DFT results

Crystal	Symmetry	System	measured	Functional	Remark	Result
LiLuSn	F-43m	-	-	DFT (r2SCAN)	-	ρ_calc 7.44 g/cm³; E_coh per atom 3.49 eV per atom; density of states at the Fermi level 0.121 per eV per atom
NaCoFeO4	Pc	-	-	r2SCAN+U	-	computed bandgap energy 1.8 eV
LiCdI3	Pm	-	-	hybrid DFT (HSE06)	-	computed bandgap energy 3.2 eV
Cs3Co2(ClO4)Cl6	Cmm2	-	-	DFT (r2SCAN)	the magnetic order is undecided	max. atomic moment 2.59 Bohr magnetons; magnetization 0.17 T; energy change from FM to the most stable non-FM ordering 0.0 meV per magnetic atom
La3CeO4Cl4	P4mm	-	-	r2SCAN+D3	-	magnetization M 0.0 μB/atom
BaSn(AsO4)2	P321	-	-	DFT (r2SCAN)	-	ρ_calc 4.84 g/cm³; E_coh per atom 4.67 eV per atom
Nd6O8(O2)	C2/m	-	-	hybrid DFT (HSE06)	4f levels left out	computed bandgap energy 5.3 eV
Bi3O2S3	I4/mmm	-	-	r2SCAN+rVV10	-	enthalpy of formation -0.8 eV per atom
BaCa5O6	C2/m	-	-	hybrid DFT (HSE06)	-	computed Eg (direct) 4.83 eV; ρ_calc 3.99 g/cm³; decomposition energy (negative if stable) 68 meV atom⁻¹
Pb(OH)2	Fdd2	-	-	r2SCAN+rVV10	-	low-frequency dielectric constant 17
CsFeS2	Immm	-	-	DFT (r2SCAN)	-	current spin polarization P (maximized over direction) 0.0 %; largest altermagnetic band splitting 0.00 eV; average altermagnetic (AM) splitting of opposite-spin bands 0.000 eV
ThAsN	I4/mmm	non-spin-polarized	-	r2SCAN+rVV10	-	ρ_calc 8.51 g/cm³; E_coh per atom 6.27 eV per atom; density of states at the Fermi level 0.241 per eV per atom
La2Pt2GeSi5	P4mm	-	-	DFT (PBEsol)	-	magnetization M 0.0 μB/atom
potassium iron(III) sulfate (KFe(SO4)2)	C2/m	-	volume 13.72 Å³/atom (diffraction)	r2SCAN+U	-	average volume per atom 14 Å³ per atom
NaPS3	P21/m	-	-	DFT (r2SCAN)	-	enthalpy of formation -0.7 eV per atom
Pb7Mn2O11	R3	-	-	r2SCAN+U	-	ρ_calc 6.71 g/cm³; decomposition energy (negative if stable) 287 meV atom⁻¹